Simulation summary

W4S3Se5 [P3m1], neutral W vacancy (site 1 of 4), 36-atom cell; PBE+D3(BJ); avg. 1NN radial relaxation around the defect (+ outward, − inward) -0.081 Å; displacement d_max of the most displaced host atom 0.084 Å
GeSSe [P3m1], sheet, 2 layers; PBE+D3(BJ); cleaving energy 0.4 J/m^2
TiSi [Cmmm], under +1.2% of biaxial strain in the (100) plane; GGA-PBEsol; cell parameter a 3.571 Å; unit-cell edge length b 4.176 Å; cell length c 3.831 Å
Hf2Zr2N3 [R3m], (11-20) surface, 4.8 Å film; r2SCAN+rVV10; workfunction 3.5 eV
monoclinic Mo3S4SeTe [Cm], point defect Se_{S}[0] (site 2 of 4), calculated in a cell of 27 atoms; HSE06@PBE; calculated max. energy gap near E_F 1.244 eV; calculated energy gap between occupied and unoccupied states 1.244 eV
cubic AgPb [Pm-3m]; PET-OMat-S (machine-learned potential); arithmetic mean of the Voigt and Reuss shear moduli 5.68 GPa; Young's modulus (Voigt–Reuss–Hill average) 16.36 GPa; c11 48.53 GPa; c12 45.73 GPa; c44 12.98 GPa; Poisson's ratio from the Hill-averaged bulk and shear moduli 0.442
monoclinic MgCd2Hg2S2Te3 [Cm]; DFT-LDA; calculated band gap E_g 0.0 eV
monoclinic WMo3SeTe7 [Pm], sheet, 1 layer thick; PBE+D3(BJ); workfunction 4.4 eV
zircon-type hafnium orthosilicate(110) surface, 4.7 Å thick; HSE06@PBE; ionization potential (IP) 9.1 eV
CsCl-type LaZn [Pm-3m], Gd substituting for La, 1 in 16; GGA-PBE; cell parameter a 3.754 Å; mean distance between the dopant and its 8 nearest neighbours 3.198 Å; relative change in mean atomic volume -0.707 %
orthorhombic WMo3Se2Te6 [Pmm2], point defect H_{i}[0], calculated in a cell of 24 atoms; rev-vdW-DF2; displacement d_max of the most displaced host atom 0.070 Å
trigonal MoSSe [P-3m1], sheet, 1 layer thick; DFT-LDA; calculated minimum direct energy gap 1.659 eV
rhombohedral In3Ga2As3Sb2 [R3m]; PET-OMat-S+D3(BJ) (machine-learned potential); c44 21.64 GPa; Poisson's ratio from the Hill-averaged bulk and shear moduli 0.295; empirical-model Hv 3.662 GPa; longitudinal wave speed c_L in a polycrystal 3.896 km/s; polycrystalline transverse sound velocity 2.100 km/s; θ_D^el 227.8 K
monoclinic In3GaAlP2As3 [Cm]; r2SCAN+D3(BJ) (remark: doubtful: it includes the strain energy of another functional's geometry); ΔE_mix vs. Cm In4AlP2As3 and Cm Ga4AlP2As3 8.031 meV atom⁻¹
Sc10InGaN12 [C2/m]; revTPSS (remark: doubtful: it includes the strain energy of another functional's geometry); ΔE_mix vs. P2/m Sc5InN6 and P2/m Sc5GaN6 3.153 meV atom⁻¹
GeAsSe, point defect Al_{Ge} (site 2 of 2) in a sheet, 1-in-8 replacement; HSE03; electron affinity χ 5.8 eV
orthorhombic PtNiSi2(100) surface [Pmn21], 8.8 Å thick; GGA-PBE; workfunction 4.9 eV
rhombohedral TiHfCN [R3m], point defect O_{i}[0], calculated in a cell of 28 atoms; MS2; density of states within about 0.4 eV of the Fermi energy 0.232 states/eV per atom
sellaite (magnesium fluoride); PBE0@PBE; calculated max. energy gap near E_F 10.18 eV; calculated energy gap between occupied and unoccupied states 10.18 eV [measured: band gap 12.4 eV (reflectance)]
trigonal ordered WS0.25Se1.75 [P3m1], point defect Ta_{W} (site 3 of 4), 1-in-12 replacement; MACE-MPA-0+D3(BJ) (machine-learned potential); energy of substitution -0.9 eV
MgHgI4 [P21/m], neutral Mg vacancy, 24-atom cell, from the pure elements; PBE+D3(BJ); defect formation energy 4.0 eV
monoclinic In2Al3P2As3 [Cm], point defect As_{In}[0] (next to 3 As and 1 P), 30-atom supercell, elemental reference states; PBE+D3(BJ) (remark: doubtful: it includes the strain energy of another functional's geometry); defect formation energy 1.4 eV
monoclinic HfTiGeSi3 [C2]; r²SCAN; cell parameter a 4.967 Å; unit-cell edge length b 8.526 Å; cell length c 5.032 Å; crystallographic density D_x 6.854 g/cc; avg. NN distance r_NN 2.601 Å; conventional unit cell angle β 119.4 deg
tetragonal WS2O [P4/mmm]; PET-OMAD-S (machine-learned potential); atomic volume 21 Å^3/atom